First-principles data

We ran r2SCAN on Al₄GdLuSc₂ in Pmmm and found that its formation energy per atom is -0.4 eV/atom.

In the lab, F3KV (Pm-3m) shows a volume of 14.10 Å³/atom (diffraction). We ran r²SCAN+rVV10 on perovskite F₃KV and found that its cell volume per atom is 14 Å³ per atom.

When Cs2TeI4Br2 in I4/mmm is calculated with r²SCAN+rVV10, the cell volume per atom is 42 Å³ per atom.

When Zr2Co4AlSn in P4/mmm is calculated with PBE, the cell volume per atom is 15 Å³ per atom.